## rhombohedral In<sub>5</sub>As<sub>4</sub>Sb (R3m, rhombohedral), under uniaxial strain of -0.75% in the [11-20] direction
r²SCAN results
min. optical phonon freq. at Γ (imag. as negative): 28.45 cm-1

## MgSc2Ti (P4/mmm)
HSE results
V/N: 22.2 Å3/atom

## monoclinic Ca<sub>2</sub>Mg<sub>3</sub>Pd<sub>2</sub> (C2/m, monoclinic), (001) in-plane biaxial strain of +2%
r²SCAN results
V/N: 23.3 Å3/atom

## rhombohedral CsRb<sub>2</sub>Na<sub>3</sub>Bi<sub>2</sub> (R-3m, rhombohedral)
HSE results
min. optical phonon freq. at Γ (imag. as negative): 11.59 cm-1

## GaAlSb2 (Pmc21)
PET-MAD-S 1.6+D3(BJ) (machine-learned potential) results
bulk modulus B: 52 GPa

## rhombohedral Lu<sub>6</sub>NbO<sub>12</sub> (R-3, rhombohedral)
r²SCAN results
ρ: 9.168 g/cm³
mean NN distance: 2.092 Å
lattice constant a: 9.596 Å
cell parameter along the c axis: 9.094 Å
mean bond length between the Lu site and its 7 nearest neighbours: 2.280 Å

## rhombohedral BN, under uniaxial strain of +2% in the [11-20] direction
sX-LDA results
calculated lowest direct band-gap energy E<sub>dir</sub>: 5.797 eV
experimental value: BN (hexagonal layered, P63/mmc): smallest direct gap 6.36 eV (film, 300 K, photocurrent excitation spectroscopy)

## Hf2SiPTe2 (P-4m2)
r2SCAN+D3(BJ) results
DOS near E<sub>F</sub> (about ±0.2 eV): 0.209 states/eV per atom

## monoclinic Sb<sub>2</sub>Se<sub>2</sub>Te (C2/m, monoclinic)
LDA results
V/N: 26.9 Å3/atom
experimental value: Sb2Se2Te (R3m): volume 28.79 Å³/atom (diffraction)

## rhombohedral ZnHgPb<sub>2</sub>O<sub>6</sub> (R3, rhombohedral)
r²SCAN results
V/N: 13.3 Å3/atom

## monoclinic SrCa<sub>2</sub>TeSe<sub>2</sub> (Cm, monoclinic)
GLLB-SC results
remark: doubtful
m<sub>e</sub>*: 0.39 m0

## orthorhombic RuB<sub>2</sub> (Pmmn, orthorhombic), [001]–[100] shear strain: +2.25%
HSE results
DOS near E<sub>F</sub> (about ±0.2 eV): 0.119 states/eV per atom
energy difference ΔE with respect to the unstrained lattice: 1.662 meV atom⁻¹
τ<sub>shear</sub>: 2.654 GPa

## orthorhombic NbNi (Pmma, orthorhombic)
GGA-PBEsol results
DOS near E<sub>F</sub> (about ±0.2 eV): 1.073 states/eV per atom
average Fermi velocity: 3.096 10⁵ m/s
directionally averaged bare plasma frequency: 5.399 eV
bulk resistivity × MFP, directional mean: 7.391 10⁻¹⁶ Ω m²

## monoclinic Pb<sub>4</sub>Se<sub>2</sub>STe (Pm, monoclinic)
LDA results
formation energy: -0.35 eV atom⁻¹

## CuInTe2 (I-42d), -2% uniaxial strain along [100]
PET-OMAD-S (machine-learned potential) results
min. optical phonon freq. at Γ (imag. as negative): 45.64 cm-1

## trigonal HgTe (P3<sub>2</sub>21, trigonal), under biaxial strain of +2% in the (11-20) plane, other dimensions fixed
r²SCAN results
min. optical phonon freq. at Γ (imag. as negative): 20.51 cm-1

## tetragonal CaPb<sub>2</sub>SnTe<sub>4</sub> (P4/mmm, tetragonal), at the lattice parameters of SrPb<sub>2</sub>SnTe<sub>4</sub>
r²SCAN results
min. optical phonon freq. at Γ (imag. as negative): -57.88 cm-1

## trigonal ZrSn<sub>2</sub>S<sub>4</sub>Se<sub>2</sub> (P3m1, trigonal), under uniaxial strain of -3% in the [11-20] direction
HSE06+D3(BJ) results
remark: without LO-TO splitting
highest Γ-point phonon frequency: 375 cm-1

## orthorhombic VNO<sub>2</sub>F<sub>6</sub> (Cmmm, orthorhombic)
rVV10 results
min. optical phonon freq. at Γ (imag. as negative): 18.67 cm-1

## monoclinic NaLa<sub>2</sub>TaO<sub>6</sub> (P2<sub>1</sub>/c, monoclinic), [100] axis strained by +3%, remaining dimensions unchanged
rev-vdW-DF2 results
calculated band-gap energy: 4.15 eV

## rhombohedral MnCr<sub>2</sub>SnO<sub>6</sub> (R3, rhombohedral)
HSE results
maximum local spin moment: 4.344 μ_B

## monoclinic BaCaLaNbO<sub>6</sub> (Cm, monoclinic)
SG4 results
m<sub>e</sub>*: 1.68 m0

## orthorhombic Hg<sub>4</sub>SeTe<sub>3</sub> (Pmm2, orthorhombic)
r²SCAN results
ρ: 7.729 g/cm³
mean NN distance: 2.767 Å
lattice constant a: 4.582 Å
lattice parameter b: 9.175 Å
cell parameter along the c axis: 6.459 Å
mean bond length between the Hg site and its 4 nearest neighbours: 2.806 Å

## trigonal GaAl<sub>2</sub>PSb<sub>2</sub> (P3m1, trigonal)
PET-OMAD-S (machine-learned potential) results
Hill shear modulus: 28.63 GPa
Young's modulus (Voigt–Reuss–Hill average): 73.39 GPa
elastic tensor component C<sub>11</sub>: 95.68 GPa
elastic tensor component C<sub>12</sub>: 35.38 GPa
elastic tensor component C<sub>13</sub>: 32.00 GPa
elastic tensor component C<sub>33</sub>: 114.7 GPa